Computed values

| Formula | Space group | Case | expt. | Method | Remark | Result |
|---|---|---|---|---|---|---|
| marcasite-type OsP2(010) | - | film 11.8 angstroms in thickness | - | DFT-PBEsol | - | electron affinity 4.91 eV |
| hexagonal GeO2(0001) | - | film 5.7 angstroms in thickness | bulk GeO2 (hexagonal, quartz type, P3121): band gap 6.6 eV | PBE0@PBE | - | calculated smallest direct gap 4.431 eV |
| monoclinic CGeSiSn | #8 | - | - | DFT (r2SCAN) | - | density of states within about 0.4 eV of the Fermi level 0.108 states/eV per atom |
| monoclinic B2Ba2CaO6(100) | #12 | film 8.4 angstroms in thickness | - | DFT-PBEsol | - | surface energy 0.86 J/m² |
| Al2PAs | R3m | (11-20) surface, 7.9 Å film | - | r2SCAN+D4 | doubtful: it includes the strain energy of another functional's geometry | surface energy 1.03 J/m² |
| monoclinic ordered W0.75Mo0.25S0.25Te1.75 | #6 | - | - | PBE+rVV10L | doubtful: it includes the strain energy of another functional's geometry | formation energy -0.14 eV per atom |
| trigonal LiNbO3 | - | neutral niobium vacancy (V_Nb), vs. pure elements, 40 atoms/cell | - | DFT-PBE | - | formation energy 16.72 eV |
| monoclinic NiAl3 intermetallic | #12 | (010)-oriented surface, film 5.6 angstroms in thickness | - | WC | - | density of states within about 0.2 eV of the Fermi level 0.594 states/eV per atom |
| trigonal ordered WS0.5Se1.5 | #156 | tellurium-for-selenium substitution (Te_Se) (site 2 of 3), substitution level 1/12 | - | DFT-PBE | - | calculated widest gap near the Fermi level 0.720 eV; calculated gap between filled and empty levels 0.720 eV |
| trigonal C4Si3Ta | #156 | - | - | DFT-PBE | doubtful: it includes the strain energy of another functional's geometry | formation energy -0.07 eV per atom |
| monoclinic scandium indium copper oxide (ScIn2Cu3O6) | #12 | (010)-oriented surface, film 14.8 angstroms in thickness | - | r2SCAN+D3(BJ)-ATM | - | ionization energy 4.28 eV |
| hexagonal close-packed Y(10-10) | - | film 15.6 angstroms in thickness | Y (hcp, P63/mmc): work function 3.1 eV (polycrystal) | DFT-PBEsol | - | work function 3.36 eV |
| rock-salt HRb | #225 | - | volume 27.50 Å³/atom (diffraction) | PET-OMAD-S (machine-learned potential) | - | volume 26.1 Å³ per atom |
| hexagonal Li3Ag intermetallic | #194 | palladium-for-silver substitution (Pd_Ag), x_Pd = 25% | - | DFT (r2SCAN) | - | density of states within about 0.4 eV of the Fermi level 0.325 states/eV per atom |
| L12 TiCo3 | Pm-3m | (111) surface, 10.2 Å film | - | DFT-PBEsol | - | mean distance to the nearest neighbour 2.467 Å; distance between the film's outermost nuclei 8.220 Å; shortest distance between two atoms 2.450 Å |
| monoclinic titanium molybdenum telluride (TiMoTe4) | #12 | - | - | DFT (LDA) | - | density of states within about 0.4 eV of the Fermi level 0.742 states/eV per atom |
| monoclinic HKS(110) | #11 | film 9.5 angstroms in thickness | - | hybrid DFT (HSE06) | - | calculated smallest direct gap 4.235 eV |
| trigonal GaGe2SbSe4Te | #156 | - | - | rVV10 | - | density 5.562 g/cm³; mean distance to the nearest neighbour 2.822 Å; lattice constant a 4.075 Å; lattice constant c 16.20 Å; mean distance from Te to its 3 nearest neighbours 2.738 Å; mean distance from Se to its 3 nearest neighbours 2.849 Å |
| tetragonal ordered Ga0.8Al0.2As(100) | #82 | film 13.6 angstroms in thickness | - | DFT-PBEsol | doubtful: it includes the strain energy of another functional's geometry | surface energy 1.00 J/m² |
| trigonal ordered In0.5Al0.25Ga0.25Te | #156 | - | - | DFT (LDA) | - | formation energy -0.29 eV per atom |
| rhombohedral N2SiZn(11-20) | #160 | film 7.6 angstroms in thickness | - | vdW-DF-cx | doubtful: it includes the strain energy of another functional's geometry | surface energy 1.59 J/m² |
| tetragonal MnFeCo2 intermetallic | #99 | (110)-oriented surface, film 5.1 angstroms in thickness | - | DFT (LDA) | - | magnetic moment 2.20 μB per atom |
| orthorhombic C2NZr3 | #71 | - | - | DFT-PBE | - | density of states within about 0.4 eV of the Fermi level 0.212 states/eV per atom; Drude plasma energy (mean over directions) 5.274 eV; resistivity times mean free path, ρλ (mean over directions) 14.18 10⁻¹⁶ Ω m²; energy of mixing from ZrN and ZrC in the Fm-3m structure -48.37 meV/atom |
| Ni3PtGe2Si2 | Pm | - | - | DFT-PBE | - | calculated band gap 0.00 eV |
| monoclinic titanium palladium silicide (TiPdSi2) | #11 | (010)-oriented surface, film 5.3 angstroms in thickness | - | DFT-PBEsol | - | work function 4.54 eV |
| tetragonal ordered SrHf0.5Ti0.5O3 | #87 | - | - | LDA+U | - | electron effective mass 0.72 electron masses |
| Ag12In2GaSn | I4/mmm | - | - | MACE-MPA-0 (machine-learned potential) | - | shear modulus (Hill average) 17.01 GPa; Young's modulus (Hill average) 47.13 GPa; highest zone-centre vibration of the computed cell 136.1 cm⁻¹; energy of mixing from Ag6InSn and Ag6InGa in the P4/mmm structure 2.446 meV/atom |
| orthorhombic zirconium platinum silicide (ZrPtSi) | #62 | - | volume 16.17 Å³/atom (295 K, diffraction) | DFT (LDA) | - | volume 15.9 Å³ per atom |
| rock-salt BiLu(001) | #225 | film 12.3 angstroms in thickness | - | DFT (LDA) | - | work function 4.28 eV |
| CuPt-ordered Ga2PAs | R3m | (11-20) surface, 7.8 Å film | bulk Ga2PAs (alloy, F-43m): band gap 2.0 eV (300 K) | PBE0@PBE | - | calculated band gap 2.38 eV |
| HfO2 | - | (100) film, about 9 Å thick, with Sn for the outermost Hf | - | DFT (r2SCAN) | - | electron affinity 4.62 eV |
| LiGe | I41/amd | Si substituting for Ge (site 1 of 2), 16.7% Si | - | optB88-vdW | - | density of states within about 0.4 eV of the Fermi level 0.227 states/eV per atom |